First-principles data

HSY (P-6m2, no. 187) (+1.6% biaxial strain in the (11-20) plane) was studied in HSE, where its calculated direct band gap equals 3.016 eV.
delafossite silver aluminium oxide (R-3m, no. 166) (-2.25% uniaxial strain along [1-100]) was studied in GGA-PBEsol, where its calculated direct band gap equals 2.759 eV.
Zn6S2TeSe3 (P1) (-1.5% uniaxial strain along [001]) was studied in HSE, where its calculated direct band gap equals 2.467 eV.
Within HSE, BiClI2Zn3 (Pm, no. 6) is found to have a calculated direct band gap of 0.805 eV and a hole effective mass m_h* harmonically averaged over directions of 0.174 m_0.
wolframite-type gallium orthotantalate (+2.4% biaxial strain in the (001) plane, other dimensions held) was studied in B3LYP, where its calculated direct band gap equals 5.421 eV, its strain energy equals 17.47 meV per atom and its ⟨σ_∥⟩ (tension positive) equals 10.06 GPa.
KRbAl2Se4 (Pm) was studied in GW (G0W0 from HSE06), where its calculated direct band gap equals 4.770 eV.
ordered Cd0.2Zn0.8Se (R3m, no. 160) (-2.25% biaxial strain in the (0001) plane) was studied in HSE, where its calculated direct band gap equals 1.839 eV, its strain energy equals 9.135 meV per atom and its ⟨σ_∥⟩ (tension positive) equals -2.754 GPa. Measurements on Cd0.2Zn0.8Se (alloy, zincblende, F-43m) find a band gap of 2.37 eV (film, 300 K, spectroscopic ellipsometry).
ordered GaP0.6Sb0.4 (R3m, no. 160) was studied in HSE, where its calculated direct band gap equals 0.364 eV.
Within HSE, Cd2STe (R3m) is found to have a calculated direct band gap of 0.815 eV.
AgLi3O6Sn2 (P21, no. 4) was studied in CAM-B3LYP, where its calculated direct band gap equals 4.910 eV.
GeH6K2 (P-3m1, no. 164) was studied in HSE, where its calculated direct band gap equals 1.934 eV.
Within HSE, Ba3MoO6 (C2/m, no. 12) (-0.75% biaxial strain in the (001) plane) is found to have a calculated direct band gap of 3.807 eV, a strain energy of 0.658 meV per atom and a ⟨σ_∥⟩ (tension positive) of -0.842 GPa.
Within PBE0, Hg3Se2Te3Zn2 (R3m, no. 160) is found to have a calculated direct band gap of 0.592 eV.
Within r2SCAN0, ScGaAl2N4 (P3m1) (-0.5% uniaxial strain along [0001]) is found to have a calculated direct band gap of 5.365 eV.
Within GGA-PBEsol, AsCl5Fr2 (I4mm, no. 107) (+1.5% biaxial strain in the (001) plane) is found to have a calculated direct band gap of 3.341 eV.
Within HSE, K2CdSnS4 (C2) (+0.8% uniaxial strain along [010]) is found to have a calculated direct band gap of 2.971 eV.
Within WC, Ba2TiSnO6 (Fm-3m) (at 3 GPa) is found to have a calculated direct band gap of 3.105 eV.
SeTe2 (P1) (+1% biaxial strain in the (001) plane, other dimensions held) was studied in optB88-vdW, where its calculated direct band gap equals 0.634 eV.
Mg2GeZnO4 (Pmm2) (on the lattice of Mg2SnZnO4) was studied in RS-DDH, where its calculated direct band gap equals 3.578 eV.
Ga2SeTe2 (Cc, no. 9) (-1% biaxial strain in the (010) plane) was studied in GW (G0W0 from r2SCAN), where its calculated direct band gap equals 2.146 eV. Measurements on unstrained Ga2SeTe2 (defect zincblende with ordered vacancy planes, F-43m) find a band gap of 1.22 eV (optical transmission and reflectance).
FrInTe2 (P63/mmc, no. 194) was studied in HSE, where its calculated direct band gap equals 1.234 eV and its hole effective mass m_h* harmonically averaged over directions equals 0.583 m_0.
Within HSE06+D3(BJ), PS3Zn (C2/m, no. 12) is found to have a calculated direct band gap of 3.529 eV.
osmium tetraoxide (I-42m, no. 121) (at 8 GPa) was studied in HSE06+D3, where its calculated direct band gap equals 4.329 eV.
Cl4InK2Rb (P2/m, no. 10) was studied in HSE, where its calculated direct band gap equals 4.441 eV.
Al2BaTe4 (I422, no. 97) was studied in GGA-PBEsol, where its calculated direct band gap equals 1.648 eV.
Within WC, ordered Sc0.75In0.25N (I4/mmm, no. 139) (at 4.5 GPa) is found to have a calculated direct band gap of 0.647 eV.
Within HSE, CdGaAsS (R3m) (+1% biaxial strain in the (0001) plane) is found to have a calculated direct band gap of 1.352 eV.
MgAu2F8 (C2/m) (-1.5% biaxial strain in the (001) plane) was studied in TASK, where its calculated direct band gap equals 2.468 eV.
wurtzite indium monophosphide (P63mc, no. 186) (+1.5% uniaxial strain along [1-100]) was studied in r2SCAN0, where its calculated direct band gap equals 2.373 eV, its strain energy equals 1.755 meV per atom and its uniaxial normal stress (compression negative) equals 1.497 GPa. Experimentally, InP (P63mc) has a band gap of 1.42 eV (nanostructure, 300 K, photoluminescence).
Cd2Sn2P3Sb (C2) was studied in mBJ, where its calculated direct band gap equals 0.770 eV.
Within DD-r2SCANH, LiKMoO4 (I-4) (on the lattice of LiAgMoO4) is found to have a calculated direct band gap of 8.357 eV.
K3Ta2NbO9 (Cmmm) was studied in r2SCANh, where its calculated direct band gap equals 3.381 eV.